DFT results

ZnSb<sub>2</sub>TiS<sub>6</sub> in R3 | DFT (PBEsol) | cell volume per atom 21 Å³ per atom
β-cristobalite SiO<sub>2</sub> in I-42d, (001) biaxial strain, ε = +1.5% | DFT (PBE) | calculated direct gap E<sub>g</sub>,dir 5.635 eV [expt.: unstrained SiO2 (P42/mnm): optical gap = 8.75 eV (single crystal, 290 K, optical absorption threshold)]